Simulation summary

| compound | symmetry | system | measured | functional | result |
|---|---|---|---|---|---|
| intermetallic Zr2TiRh3 | Immm | uniaxially strained by +4.5% along [001] | - | r2SCAN | lattice parameter a 3.170 Å; b lattice parameter 4.251 Å; lattice parameter c 15.41 Å; density ρ 8.616 g/cm3; mean nearest-neighbor separation 2.668 Å; shortest Ti–neighbor distance in the first coordination shell 2.647 Å |
| C17H10FN3O2 | P-1 | at 1.5 gigapascals | C17H10FN3O2 (P-1): a = 5.803, b = 7.565, c = 15.752 Å (single crystal, 293 K, single-crystal X-ray diffraction, on the paper's own axes) | rVV10 | lattice parameter a 5.482 Å; b lattice parameter 7.058 Å; lattice parameter c 15.51 Å; density ρ 1.728 g/cm3; mean nearest-neighbor separation 1.189 Å; shortest F–neighbor distance in the first coordination shell 1.379 Å |